L12 Pt3Ga by CHGNet 0.3.0 (machine-learned potential) → longitudinal sound velocity v_l (polycrystalline) 3.601 km/s, polycrystalline transverse sound velocity 0.900 km/s, Θ_D (elastic) 123.1 K
hcp metallic silver in P6_3/mmc, started as hcp by r2SCAN → longitudinal sound velocity v_l (polycrystalline) 3.787 km/s, polycrystalline transverse sound velocity 1.732 km/s, Θ_D (elastic) 224.6 K [measured: Ag (Fm-3m): longitudinal speed of sound = 3.7 km/s (298 K, approximate typical value), transverse speed of sound = 1600 m/s, Debye temperature = 220 K (approximate, rounded value)]
cubic antiperovskite Sr3NBi by CHGNet 0.3.0 (machine-learned potential) → longitudinal sound velocity v_l (polycrystalline) 2.757 km/s, polycrystalline transverse sound velocity 1.160 km/s, Θ_D (elastic) 127.1 K
Bi1 Sn1 in Fm-3m by PET-OMat-S (machine-learned potential) → longitudinal sound velocity v_l (polycrystalline) 2.844 km/s, polycrystalline transverse sound velocity 1.322 km/s, Θ_D (elastic) 139.5 K
cesium sodium yttrium fluoride in Fm-3m, on the lattice of Cs2NaBiF6 by PET-OMat-S (machine-learned potential) → longitudinal sound velocity v_l (polycrystalline) 3.189 km/s, polycrystalline transverse sound velocity 1.789 km/s, Θ_D (elastic) 217.2 K
B2 NiTi in Pm-3m by EAM (force field) → longitudinal sound velocity v_l (polycrystalline) 5.466 km/s, polycrystalline transverse sound velocity 2.620 km/s, Θ_D (elastic) 362.6 K [measured: NiTi (P21/m): Debye temperature = 356.5 K (polycrystal, calorimetric, relaxation calorimetry)]
zinc-blende GaAs in F-43m by PBEsol → longitudinal sound velocity v_l (polycrystalline) 4.920 km/s, polycrystalline transverse sound velocity 2.828 km/s, Θ_D (elastic) 328.6 K [measured: longitudinal speed of sound = 5.24 km/s, transverse speed of sound = 3.35 km/s (single crystal, 300 K, piezoelectrically active shear mode), Debye temperature = 358 K (single crystal, 200 K, calorimetric)]
PdAs2 in Pa-3 by SevenNet-0 (machine-learned potential) → longitudinal sound velocity v_l (polycrystalline) 4.148 km/s, polycrystalline transverse sound velocity 1.319 km/s, Θ_D (elastic) 168.0 K
rock-salt lanthanum mononitride by PET-MAD-S 1.6 (machine-learned potential) → longitudinal sound velocity v_l (polycrystalline) 5.795 km/s, polycrystalline transverse sound velocity 3.283 km/s, Θ_D (elastic) 415.3 K [measured: Debye temperature = 300 K (calorimetric)]
zinc-blende GaSb in F-43m, on the lattice of GaBi by PET-OMAD-S (machine-learned potential) → longitudinal sound velocity v_l (polycrystalline) 3.532 km/s, polycrystalline transverse sound velocity 2.214 km/s, Θ_D (elastic) 229.5 K [measured: unstrained GaSb (F-43m): longitudinal speed of sound = 4.3 km/s, transverse speed of sound = 2.52 km/s; unstrained GaSb (zincblende, F-43m): Debye temperature = 266 K (300 K)]
B2 YZn by PET-OMat-S (machine-learned potential) → longitudinal sound velocity v_l (polycrystalline) 4.205 km/s, polycrystalline transverse sound velocity 2.420 km/s, Θ_D (elastic) 281.7 K [measured: Debye temperature = 307 K (from the elastic constants, on a single crystal)]
nickel diarsenide in Pa-3, on the lattice of PtAs2 by PET-OMAD-S (machine-learned potential) → longitudinal sound velocity v_l (polycrystalline) 4.260 km/s, polycrystalline transverse sound velocity 2.437 km/s, Θ_D (elastic) 308.1 K